DFT results

| Compound | Symmetry | Case | Method | Remark | Highest phonon wavenumber at q = 0 (without LO–TO splitting) [cm-1] | experiment |
|---|---|---|---|---|---|---|
| HfMoGe | #62 | - | PBEsol | without LO-TO splitting | 311 | - |
| SiGe | P3m1 | at 1.5 GPa | Tersoff (force field) | without LO-TO splitting | 456 | Si0.5Ge0.5 (diamond-type random alloy, Fd-3m): highest zone-centre phonon 490 cm⁻¹ (film, 300 K, Raman scattering) |
| Cd₄LaY | #216 | - | PET-OMAD-S (machine-learned potential) | without LO-TO splitting | 182 | - |
| Cs2KCo3Se6 | C2/m | -2.4% biaxial strain in the (100) plane | MACE-MPA-0 (machine-learned potential) | without LO-TO splitting | 247 | - |
| MgTiPtPd | F-43m | - | HSE12s | without LO-TO splitting | 303 | - |
| 2H-tantalum(IV) sulfide | - | +3% strain along [11̄00], no Poisson relaxation | r2SCAN+D3(BJ) | without LO-TO splitting | 402 | unstrained TaS2 (2H, P63/mmc): highest zone-centre phonon 400 cm⁻¹ (Raman spectroscopy) |
| AlSnO₃ | #162 | - | PBEsol | without LO-TO splitting | 738 | - |
| D022 TaNi₃ | #139 | +2.4% biaxial strain parallel to (100) | EAM (force field) | without LO-TO splitting | 280 | - |
| ordered Mg₀.₇₅Hg₀.₂₅Te | #215 | - | PET-OMAD-S (machine-learned potential) | without LO-TO splitting | 258 | - |
| PtAl₆Ge₂ | #189 | - | PET-OMAD-S (machine-learned potential) | without LO-TO splitting | 340 | - |
| trilithium phosphate (Li₃PO₄) | #121 | - | r2SCAN | without LO-TO splitting | 1010 | Li3PO4 (Pnma): highest zone-centre phonon 1153 cm⁻¹ (powder, infrared absorption) |
| HfRuTiSi₂ | #119 | - | HSE06 | without LO-TO splitting | 540 | - |